{"compound": "tetragonal LaVO₄", "space_group": "I4₁/amd", "method": "PET-OMAD-S (machine-learned potential)", "lowest zone-centre optic mode frequency (negative when imaginary) [cm⁻¹]": 78.96}
{"compound": "B₂NP", "space_group": "Pmn2₁", "method": "HISS", "computed E_gap [eV]": 1.63}
{"compound": "TaW4N5", "space_group": "Amm2", "method": "GGA-PBEsol", "average DOS within approximately ±0.2 eV of the Fermi level [states/eV per atom]": 0.434, "modulus of rigidity (Hill average) [GPa]": 190.1, "VRH-averaged elastic modulus E [GPa]": 491.9, "Poisson's ratio (Voigt–Reuss–Hill average)": 0.293, "longitudinal wave velocity of the polycrystalline aggregate [km s⁻¹]": 6.352, "polycrystalline transverse sound velocity [km s⁻¹]": 3.435}
{"compound": "VTaO₄", "space_group": "I4₁md", "method": "r²SCAN+rVV10", "enthalpy of formation [eV atom⁻¹]": -2.99}
{"compound": "Cs₂TlVSe₄", "space_group": "I-42m", "system": "-2.25% uniaxial deformation along [110]", "method": "r²SCAN", "remark": "without LO-TO splitting", "ω_max(Γ) [cm⁻¹]": 380}
{"compound": "α-SnS", "space_group": "Pnma", "system": "biaxial ε∥ = -3.6%, (010) plane", "method": "r²SCAN", "average volume per atom [Å3/atom]": 24.2, "experiment": "unstrained SnS (Pnma): volume 24.19 Å³/atom (diffraction)"}
{"compound": "PdNiSi₄", "space_group": "R-3m", "method": "PET-OMAD-S (machine-learned potential)", "average volume per atom [Å3/atom]": 14.5}
{"compound": "InAlN2", "space_group": "Pmn21", "system": "-0.8% uniaxial strain along [010]", "method": "DD-r²SCANH", "computed minimum vertical band gap [eV]": 2.588, "experiment": "Al0.5In0.5N (alloy, wurtzite, P63mc): optical gap 2.56 eV (film, sputtered on sapphire, degenerate n-type 10^20-10^21 cm-3, Burstein-Moss shifted)"}
{"compound": "La₃Al₂", "space_group": "Immm", "system": "using the La₃In₂ cell parameters", "method": "r²SCAN", "average nearest-neighbor distance [Å]": 3.097, "mean distance between the aluminum site and the 9 closest atoms [Å]": 3.360}
{"compound": "Na₃MnH₆", "space_group": "R-3", "system": "-3.6% (11-20) biaxial strain, out-of-plane dimension fixed", "method": "r²SCAN", "lowest zone-centre optic mode frequency (negative when imaginary) [cm⁻¹]": 82.97}
{"compound": "TaIr₂Cu", "space_group": "I4/mmm", "method": "PET-MAD-S 1.6 (machine-learned potential)", "average volume per atom [Å3/atom]": 14.6}
{"compound": "β-cristobalite SiO₂", "space_group": "I-42d", "system": "biaxial ε∥ = +0.8%, (001) plane", "method": "non-SCC DFTB (tight binding)", "average volume per atom [Å3/atom]": 14.3, "experiment": "unstrained SiO2 (P3221): volume 12.56 Å³/atom (diffraction)"}
{"compound": "Nb₂WMoC₄", "space_group": "Cm", "method": "r²SCAN+SOC", "enthalpy of formation [eV atom⁻¹]": -0.22}
{"compound": "tiemannite (HgSe)", "system": "biaxial ε∥ = -1%, (110) plane", "method": "PET-OMat-S (machine-learned potential)", "energy difference ΔE with respect to the unstrained lattice [meV atom⁻¹]": 1.287, "average in-plane stress (σxx + σyy)/2 (tensile > 0) [GPa]": -0.691}
{"compound": "BaHfAs2O8", "space_group": "C2/m", "method": "r²SCAN+D3(BJ)-ATM", "enthalpy of formation [eV atom⁻¹]": -2.44}
{"compound": "cristobalite-like GeSe₂", "space_group": "I-42d", "method": "WC", "electron band mass [m_e]": 0.51}
{"compound": "LaIn2SbTe6", "space_group": "Pm", "method": "LDA", "remark": "doubtful", "direction-averaged hole mass mh (harmonic mean) [m_e]": 0.425}
{"compound": "Na₂YBiTe₄", "space_group": "P2/m", "method": "r²SCAN", "lowest zone-centre optic mode frequency (negative when imaginary) [cm⁻¹]": 39.80, "one-third of the trace of the high-frequency dielectric tensor": 8.628, "mean long-wavelength refractive index": 2.937}
{"compound": "ZrTi₃N₄", "space_group": "I4/mmm", "method": "LDA", "average DOS within approximately ±0.2 eV of the Fermi level [states/eV per atom]": 0.422}
{"compound": "zinc-blende MgSe", "space_group": "F-43m", "system": "biaxial ε∥ = +2.4%, (111) plane", "method": "LDA", "static εr": 7.4}
{"compound": "Ga₃Al₂AsSb₄", "space_group": "R3m", "method": "GGA-PBEsol", "lowest zone-centre optic mode frequency (negative when imaginary) [cm⁻¹]": 32.64}
{"compound": "RuAsS", "space_group": "P2₁/c", "system": "using the RuAsSe cell parameters", "method": "GGA-PBEsol", "computed minimum vertical band gap [eV]": 1.102}
{"compound": "Rh₃CoGa₂", "space_group": "P-3m1", "method": "HSE06", "total magnetic moment per atom [Bohr magnetons per atom]": 0.46}
{"compound": "ZnBiTe", "space_group": "Pmn2₁", "system": "using the NiBiTe cell parameters", "method": "r²SCAN+rVV10", "remark": "doubtful", "average DOS within approximately ±0.2 eV of the Fermi level [states/eV per atom]": 0.387}
{"compound": "ScTlSe₂", "space_group": "P6₃/mmc", "method": "r²SCAN", "density ρ [g/cm3]": 6.465, "average nearest-neighbor distance [Å]": 2.871, "unit-cell edge length a [Å]": 3.951, "lattice constant c [Å]": 15.47, "mean distance between the scandium site and the 6 closest atoms [Å]": 2.733}
{"compound": "HgZn₃STe₃", "space_group": "R3m", "method": "r²SCAN", "average volume per atom [Å3/atom]": 27.8}
{"compound": "HgMg₃Se₄", "space_group": "Amm2", "method": "LDA", "remark": "doubtful", "one-third of the trace of the high-frequency dielectric tensor": 6.311, "mean long-wavelength refractive index": 2.512}
{"compound": "Zr₄CdGa", "space_group": "I422", "system": "-2% uniaxial deformation along [110]", "method": "MACE-MPA-0 (machine-learned potential)", "lowest zone-centre optic mode frequency (negative when imaginary) [cm⁻¹]": 50.80}
{"compound": "Fr2KYBr6", "space_group": "Fm-3m", "method": "r²SCAN", "remark": "doubtful", "electron band mass [m_e]": 0.78}
{"compound": "wurtz-stannite Cu₂ZnSiS₄", "system": "biaxial ε∥ = +1.5%, (001) plane", "method": "r²SCAN", "average volume per atom [Å3/atom]": 18.3, "experiment": "unstrained Cu2ZnSiS4 (Pmn21): volume 18.26 Å³/atom (296 K, diffraction)"}
{"compound": "Mn₂FeSn", "space_group": "P4/mmm", "method": "GGA-PBEsol", "lowest zone-centre optic mode frequency (negative when imaginary) [cm⁻¹]": 156.3}
{"compound": "Fe2InGe", "space_group": "Fm-3m", "method": "GGA-PBEsol", "remark": "not the ground state", "computed E_gap [eV]": 0.00}